- LaPtGe [I4_1md]: DFT-PBE formation enthalpy -1.09 eV per atom
- t-ZrO2: DFT-PBE formation enthalpy -3.40 eV per atom [measured: ZrO2 (phase not stated): formation enthalpy -1086 kJ/mol (298 K, nonstoichiometric compound)]
- Cd2Sn3O8 [C2/m]: DFT-PBEsol formation enthalpy -1.55 eV per atom
- Ti6BSn2 [P-62m]: LAK (remark: doubtful: it includes the strain energy of another functional's geometry) formation enthalpy -0.37 eV per atom
- FeSeO4 [Cmcm]: PBE+U formation enthalpy -1.34 eV per atom
- ordered Cs0.5Li1.5S [P-3m1]: DFT-r2SCAN formation enthalpy -1.18 eV per atom
- Cu2CdSiTe4 [I-42m]: DFT-PBE formation enthalpy -0.18 eV per atom
- Mg3Ti2O7 [Cmc2_1]: MACE-MPA-0 (machine-learned potential) formation enthalpy -2.99 eV per atom
- InScO3 [R-3]: DFT-PBEsol formation enthalpy -2.63 eV per atom
- RuNb3O8 [Immm]: MACE-MPA-0 (machine-learned potential) formation enthalpy -2.29 eV per atom
- MoNbCo6 [P4/mmm]: DFT (LDA) (remark: doubtful: it includes the strain energy of another functional's geometry) formation enthalpy -0.19 eV per atom
- Ti2GeSi3 [Aem2]: DFT (LDA) formation enthalpy -0.41 eV per atom
- Tb3Co2Si3 [Cmcm]: DFT-PBE formation enthalpy -0.73 eV per atom
- Ru5Rh [P-6m2]: DFT-PBEsol formation enthalpy 0.00 eV per atom
- PdSe2 [Pbca]: optB88-vdW (remark: doubtful: the cell's symmetry or starting geometry may have kept it from a lower structure) formation enthalpy -0.22 eV per atom
- Cs3BiSbBr9 [P3m1]: DFT-PBE formation enthalpy -1.33 eV per atom
- In5Al2Sb7 [R3m]: MACE-MPA-0 (machine-learned potential) formation enthalpy -0.12 eV per atom
- Ti3VC2N2 [R-3m]: PET-OMAD-S (machine-learned potential) formation enthalpy -1.38 eV per atom
- ZnIn2Se4 [Aem2]: DFT-PBEsol formation enthalpy -0.55 eV per atom
- CdZn5S3Te3 [P3m1]: PET-OMAD-S (machine-learned potential) formation enthalpy -0.51 eV per atom
- Pt5SnPb [P4/mmm]: DFT-PBE formation enthalpy -0.19 eV per atom
- NbZrSi2O8 [I-4m2]: DFT-PBE formation enthalpy -2.82 eV per atom
- MnCrO2 [I4_1/amd]: DFT-PBE formation enthalpy -1.10 eV per atom
- sinoite (Si2N2O): DFT-PBEsol (remark: doubtful: it includes the strain energy of another functional's geometry) formation enthalpy -1.79 eV per atom [measured: formation enthalpy -888 kJ/mol (powder, 298.15 K, Knudsen-cell mass spectrometry)]
- Nb3MoRu4 [Pmmm]: DFT (LDA) (remark: doubtful: it includes the strain energy of another functional's geometry) formation enthalpy -0.04 eV per atom
- NbPtSe4 [P2/m]: PBE+D3(BJ) formation enthalpy -0.44 eV per atom
- Pt3Ni3P2 [P-4m2]: DFT-PBEsol formation enthalpy -0.12 eV per atom
- CsRbZrI6 [F-43m]: DFT-PBEsol formation enthalpy -1.44 eV per atom
- Sc3B2N5 [I4/mmm]: DFT-PBEsol formation enthalpy -0.59 eV per atom
- PtIr3Si4 [P4mm]: PET-OMat-S (machine-learned potential) formation enthalpy -0.52 eV per atom
- LiAgCl2 [I4_1/amd]: DFT (LDA) formation enthalpy -1.25 eV per atom
- Hg4Sb [R-3m]: WC (remark: doubtful: it includes the strain energy of another functional's geometry) formation enthalpy 0.07 eV per atom